According to GGA-PBE, a (11-20)-oriented surface of hexagonal HfN2Nb in P-6m2, no. 187 (6.1 Å thin film) has a workfunction of 3.94 eV.
According to PBEsol+D3(BJ), trigonal Ga2SSe in P-3m1, no. 164 has a volume of 21.9 Å³/atom.
At the r2SCAN meta-GGA level, Ba substituting for Ca in tetragonal CaPtSi3 in I4mm, no. 107 (1 in every 5 substituted) shows a DOS within ~0.4 eV of EF of 0.277 states/eV per atom.
At the GGA-PBE level, trigonal C2Cs2Pt in P-3m1, no. 164 shows a unit cell dimension a of 5.744 angstrom, a length of lattice vector c of 5.256 angstrom, a crystal density of 5.362 g/cm^3, an avg. NN distance rNN of 2.253 angstrom and an average distance between Cs and its 15 nearest neighbours of 3.847 angstrom. When it is measured, a = 5.63, c = 5.229 Å (diffraction).